Simulation summary

CdHgSTe in No. 25, +1.6% isotropic strain within the (001) plane; r²SCAN; distance from cadmium to the furthest atom in its first coordination sphere 2.821 Å; out-of-plane strain ε⊥ for the (001) orientation -2.540 %
CuCd2 in No. 225; GGA-PBEsol; density of states within about 0.4 eV of the Fermi energy 0.390 states/eV per atom; highest Gamma-point phonon wavenumber of the calculated cell 183.8 cm^-1
LuYTa2O8 in No. 3, in the unit cell of LaYTa2O8; r²SCAN; static dielectric constant 25.6
AuSi in No. 71, in the unit cell of CuSi; GGA-PBEsol; density of states within about 0.2 eV of the Fermi energy 0.184 states/eV per atom; average band velocity magnitude at EF 8.746 10⁵ m/s
ReCrB2 in No. 38; HSEsol; computed E_gap 0.00 eV
LaCuAs in No. 187; HISS+SOC; computed E_gap 0.00 eV
FeZn2Cu in No. 123; HSE; mean atomic volume 13.3 Å³ per atom
ilmenite lithium niobate; GGA-PBEsol (remark: without LO-TO splitting); highest optical phonon frequency at Γ 774 cm^-1; vs lab value: highest zone-centre phonon 738 cm⁻¹ (powder, Raman scattering)
BaCu in No. 194; r²SCAN+SOC; density of states within about 0.4 eV of the Fermi energy 0.760 states/eV per atom
Tl2MgGeS4 in No. 121; r²SCAN; hole eff. mass (directional harmonic avg.) 0.744 m0
ordered HgSe0.625Te0.375 in No. 156; GGA-PBEsol; ΔEf -0.17 eV per atom
Y2LaNi in No. 99; r²SCAN+rVV10; density of states within about 0.2 eV of the Fermi energy 1.385 states/eV per atom; average band velocity magnitude at EF 2.637 10⁵ m/s
InGa2Al3P6 in No. 156; LDA; mean atomic volume 20.7 Å³ per atom
Mg3Y3Zn2Al in P-62m; SCAN; density of states within about 0.2 eV of the Fermi energy 0.572 states/eV per atom
PdCu4Sb in No. 216, sheared by +3.38% between the [001] and [110] axes; optB86b-vdW; density of states within about 0.2 eV of the Fermi energy 0.407 states/eV per atom; elastic strain energy 1.967 meV per atom; shearing stress 1.379 GPa
SrCa3Cu in No. 221; LDA+SOC (remark: doubtful); density of states within about 0.2 eV of the Fermi energy 1.177 states/eV per atom
silicon (Si) in No. 11, at 8 GPa; modified Tersoff (force field); mean atomic volume 19.2 Å³ per atom; vs lab value: Si (Fd-3m) at ambient pressure: volume 20.02 Å³/atom (diffraction)
antiperovskite Ca3NBi, at 2 GPa; AM05; mean atomic volume 22.2 Å³ per atom; vs lab value: Ca3NBi (Pm-3m) at ambient pressure: volume 23.36 Å³/atom (diffraction)
Hf2ZnIn in P4/mmm; GGA-PBEsol (remark: doubtful: two programs disagree under PBEsol); ρλ product along [001] 31.95 10⁻¹⁶ Ω m²
Fr4Na4Te3Se in No. 107, under uniaxial strain of +3% in the [110] direction; GGA-PBEsol; computed E_gap 1.58 eV
MnPtBr6 in No. 148; GGA-PBEsol; average electron effective mass 0.65 m0
La3Ni2 in Fmmm; r²SCAN; a 5.005 Å; unit-cell edge length b 5.046 Å; lattice parameter c 20.59 Å; density ρ 6.821 g/cm^3; average nearest-neighbour interatomic distance 2.986 Å; average distance from Ni to its 8 nearest neighbors 3.042 Å
Al5N4P in Imm2; PET-OMAD-S (machine-learned potential) (remark: without LO-TO splitting); highest optical phonon frequency at Γ 766 cm^-1
Mg2CdZn2O5 in No. 119; GGA-PBEsol (remark: doubtful); static dielectric constant 8.6